Computed values

BiRu2AsO6 (space group R3), +1% equibiaxial strain in (0001)
functional: DFT (PBEsol)
volume: 11.7 Å³/atom

In3ScO6 (space group R3), -0.75% equibiaxial strain in (0001)
functional: DFT (PBE)
volume: 13.0 Å³/atom

AuGaAl (space group F-43m), +3% equibiaxial strain in (001)
functional: DFT (PBEsol)
volume: 18.5 Å³/atom

WMo3S8 (space group Imm2)
functional: PBE+D3(BJ)
volume: 17.3 Å³/atom

MnHgSSe (space group R3m)
functional: PET-OMat-S (machine-learned potential)
remark: not the ground state
volume: 26.3 Å³/atom

brookite titanium(IV) oxide (space group Pbca)
functional: rigid-ion Morse (force field)
volume: 10.8 Å³/atom
observed: volume = 10.72 Å³/atom (diffraction)

ordered Hf0.25Zr0.25Ti0.5GeSi (space group C222), +0.75% uniaxial deformation along [010]
functional: CHGNet 0.3.0 (machine-learned potential)
volume: 16.6 Å³/atom

willemite-II trisilicon tetranitride
functional: DFT-LDA
volume: 9.4 Å³/atom
observed: Si3N4 (P63/m): volume = 10.39 Å³/atom (200 K, diffraction)

ordered In0.75Ga0.25Te (space group I422), +2.25% equibiaxial strain in (001)
functional: DFT-LDA
volume: 29.3 Å³/atom

InAl2As3 (space group P3m1), -1% equibiaxial strain in (0001)
functional: MACE-MPA-0 (machine-learned potential)
volume: 24.9 Å³/atom

ordered Ga0.75In0.25Sb (space group P3m1)
functional: DFT (PBEsol)
volume: 29.9 Å³/atom

Y2O3 (space group R-3c), +0.75% biaxial strain in the (0001) plane
functional: PET-OMAD-S (machine-learned potential)
volume: 14.4 Å³/atom
observed: unstrained Y2O3 (Ia-3): volume = 14.89 Å³/atom (diffraction)

2H-germanium
functional: DFT (PBEsol)
volume: 23.4 Å³/atom
observed: Ge (Fd-3m): volume = 22.63 Å³/atom (diffraction)

rhombohedral potassium metaniobate (space group R3m)
functional: r2SCAN meta-GGA
volume: 13.0 Å³/atom
observed: KNbO3 (P4mm): volume = 12.98 Å³/atom (diffraction)

CdMnTe2 (space group P3m1)
functional: PET-OMat-S (machine-learned potential)
remark: not the ground state
volume: 34.1 Å³/atom

BaAu2Se2 (space group I4/mmm)
functional: DFT-LDA
volume: 23.2 Å³/atom

FePtNi2 (space group Pmmm), +0.8% equibiaxial strain in (001)
functional: MACE-MPA-0 (machine-learned potential)
volume: 12.7 Å³/atom

BAl2N3 (space group P3m1), at 6 GPa
functional: DFT (PBEsol)
volume: 8.8 Å³/atom

boron nitride (space group P-6m2), +2% equibiaxial strain in (0001)
functional: rev-vdW-DF2
volume: 9.3 Å³/atom
observed: unstrained BN (F-43m): volume = 5.91 Å³/atom (diffraction)

ordered Nb0.25Ta0.75P (space group Pm), -1.2% uniaxial deformation along [100]
functional: DFT (PBEsol)
volume: 15.7 Å³/atom

ordered Ba0.5Sr0.5HfO3 (space group P4/mmm)
functional: DFT (PBEsol)
volume: 14.2 Å³/atom

Ba2SrTi2SnO9 (space group Cmmm)
functional: DFT (PBE)
volume: 13.3 Å³/atom

ordered Ge0.625Si0.375 (space group P3m1), +1.2% equibiaxial strain in (0001)
functional: Tersoff (force field)
volume: 22.0 Å³/atom

NiTl2O4 (space group Pnma)
functional: PBE+U
volume: 15.3 Å³/atom

rock-salt vanadium(IV) carbide
functional: DFT-LDA
volume: 8.5 Å³/atom
observed: volume = 9.14 Å³/atom (diffraction)

4H-Cu (space group P63/mmc)
functional: rev-vdW-DF2
volume: 11.7 Å³/atom
observed: Cu (Fm-3m): volume = 11.50 Å³/atom (diffraction)

ordered AlAs0.875Sb0.125 (space group Pm), +1% equibiaxial strain in (001)
functional: DFT (PBEsol)
volume: 23.9 Å³/atom

Fe2CoPd3Ni2 (space group Pmmm), +3% equibiaxial strain in (100)
functional: MACE-MPA-0 (machine-learned potential)
volume: 13.4 Å³/atom

ordered Cd0.5Zn0.5S0.75Se0.25 (space group P3m1)
functional: rev-vdW-DF2
volume: 23.8 Å³/atom

CoPdNi (space group P3m1)
functional: DFT (PBEsol)
volume: 12.0 Å³/atom

PbSn4Se5 (space group I4/mmm)
functional: PET-OMat-S (machine-learned potential)
volume: 28.3 Å³/atom

Pt6CoNiSi8 (space group Cm), +3% equibiaxial strain in (001)
functional: SevenNet-l3i5 (machine-learned potential)
volume: 15.0 Å³/atom